[PBE+D3(BJ)] Bi₂Sb₂SeTe₅ (R3m, #160): calculated energy gap between occupied and unoccupied states = 0.189 eV
[r2SCAN+D3(BJ)] Li₅NCl₂ (R-3m, #166), (11-20) slab, slab thickness = 7.2 Å: calculated direct gap E_g,dir = 2.020 eV
[MACE-MPA-0 (machine-learned potential)] Al₆In₃Zn (P1, #1): B_0 = 47 GPa
[r²SCAN] SrCa5Nb2O8 (I4/mmm) (remark: doubtful): density of states within about 0.4 eV of the Fermi energy = 0.422 states/eV per atom
[r²SCAN] Sc₂Te₃ (R-3m, #166): calculated band gap = 0.48 eV
[PBEsol] trigonal Te (P3₁21, #152): volume = 31.7 Å³/atom; vs experiment: volume = 34.00 Å³/atom (diffraction)
[WC] Ti₃N₂ (R-3c, #167), (0001) slab, slab thickness = 9.5 Å: E_vac − E_F = 4.28 eV
[r²SCAN] MoCrCN (P3m1, #156), (11-20) slab, slab thickness = 8.4 Å (remark: doubtful): calculated band gap = 0.00 eV
[LDA] alpha-Ti₃C₂Si, neutral silicon vacancy (V_Si), 48-atom host supercell, chemical potentials taken from the elemental phases (remark: doubtful: it includes the strain energy of another functional's geometry): E_form = 2.52 eV
[r²SCAN] SnCu₂S₃ (Cc, #9), (010) slab, slab thickness = 11.6 Å: mean NN distance = 2.291 Å, film thickness measured between the outermost atomic centers = 9.926 Å, smallest interatomic separation = 2.206 Å
[r²SCAN] SnZrSe₄ (P2/m, #10) (remark: doubtful: it includes the strain energy of another functional's geometry): formation enthalpy = -0.92 eV/atom
[r²SCAN] Cu₂AgCo (P3m1, #156): density of states within about 0.4 eV of the Fermi energy = 0.460 states/eV per atom, spin polarization ratio near the Fermi energy = -39.56 %, maximum spin magnetic moment on a single atom = 2.063 Bohr magnetons
[LDA] Li2MgPb (P63/mmc), (0001) surface, 17.3 Å film (remark: doubtful: it includes the strain energy of another functional's geometry): γ_surf = 0.38 J m-2
[RPBE] B2 AlNi, (110) slab, slab thickness = 6.1 Å: density of states within about 0.2 eV of the Fermi energy = 0.481 states/eV per atom
[r²SCAN] Mo₂WNb (Cmm2, #35), neutral molybdenum vacancy (V_Mo) (8-fold site), 36-atom host supercell, chemical potentials taken from the elemental phases (remark: doubtful: it includes the strain energy of another functional's geometry): E_form = 3.89 eV
[PBEsol] In₈SeS₅ (P2/m, #10) (remark: doubtful: it includes the strain energy of another functional's geometry): ΔE_mix vs. Pnnm In₄Se₃ and Pnnm In₄S₃ = 1.839 meV per atom